DFT results

With HSE06, we obtain for ordered GaP0.5As0.5 in C2 a computed largest spacing between adjacent energy levels near the Fermi level of 1.750 eV and a computed electronic gap between occupied and empty levels of 1.750 eV. Experiment gives GaP0.5As0.5 (alloy, F-43m) a band gap of 2.0 eV (300 K).
With HSE06@PBE, we obtain for Se on the Cl site in CdI2-type magnesium chloride ((0001)-oriented, in-plane biaxial strain of +1%, 1 of 36 sites doped) a computed largest spacing between adjacent energy levels near the Fermi level of 3.665 eV, a computed electronic gap between occupied and empty levels of 1.663 eV, a M_tot per cell of 1 μB and a maximum atom-resolved spin moment of 0.336 μB. As measured, undoped MgCl2 (R-3m) has a band gap of 9.2 eV.
Calculations on N on the O site (site 2 of 2) in ordered Ba0.5Sr0.5TiO3 in I4mm (16.7% N doping) with LDA yield a computed largest spacing between adjacent energy levels near the Fermi level of 0.477 eV and a computed electronic gap between occupied and empty levels of 0.000 eV. Experiment gives Ba0.5Sr0.5TiO3 (alloy, Pm-3m) an optical gap of 3.2 eV (film, spin-coated at 8000 rpm on Si, annealed at 850 C, Tauc plot from reflectance).
With r2SCAN, we obtain for a neutral Cu interstitial defect in Ag10SbPS8 in Cm (40-site supercell) a computed largest spacing between adjacent energy levels near the Fermi level of 0.500 eV and a computed electronic gap between occupied and empty levels of 0.129 eV.
Calculations on neutral antisite Si on the Mg sublattice in ordered Mg2Sn0.5Si0.5O4 in F-43m (28-site supercell) with B3LYP (remark: doubtful: the moment doesn't fit the electron count, so bands are partly filled on this k-mesh) yield a computed largest spacing between adjacent energy levels near the Fermi level of 2.278 eV, a computed electronic gap between occupied and empty levels of 0.000 eV, a M_tot per cell of 1.5 μB and a maximum atom-resolved spin moment of 0.314 μB.
With RPBE, we obtain for a neutral Y-site vacancy (site 2 of 2) in ordered YSc1.5Al0.5N3 in P3m1 (36-site supercell) (remark: doubtful: the moment doesn't fit the electron count, so bands are partly filled on this k-mesh) a computed largest spacing between adjacent energy levels near the Fermi level of 0.693 eV and a computed electronic gap between occupied and empty levels of 0.000 eV.
Calculations on a neutral Ta interstitial in Ba2LaTaO6 in Pm (30-atom cell) with HSEsol yield a computed largest spacing between adjacent energy levels near the Fermi level of 1.628 eV, a computed electronic gap between occupied and empty levels of 1.196 eV, a M_tot per cell of 1 μB and a maximum atom-resolved spin moment of 0.442 μB.
With HSE06, we obtain for neutral antisite Si on the Ge sublattice in ordered Si0.5Ge0.25Sn0.25 in R3m (28-site supercell) a computed largest spacing between adjacent energy levels near the Fermi level of 0.665 eV and a computed electronic gap between occupied and empty levels of 0.665 eV.
With PBEsol, we obtain for ordered Ge0.5Si0.5O2 in P2_1 a computed largest spacing between adjacent energy levels near the Fermi level of 4.136 eV and a computed electronic gap between occupied and empty levels of 4.136 eV.
With r2SCAN+rVV10, we obtain for Hg on the Ga site in a sheet of GaAlO3 (1 out of 7) a computed largest spacing between adjacent energy levels near the Fermi level of 2.047 eV and a computed electronic gap between occupied and empty levels of 0.018 eV.
Calculations on ordered Ge1.5Si1.5N4 in C2 with HSE06@PBE yield a computed largest spacing between adjacent energy levels near the Fermi level of 4.335 eV and a computed electronic gap between occupied and empty levels of 4.335 eV.
With PBE, we obtain for Cd on the Al site in Sc2AlN3 in P-3m1 (1 out of 4) a computed largest spacing between adjacent energy levels near the Fermi level of 0.626 eV and a computed electronic gap between occupied and empty levels of 0.000 eV.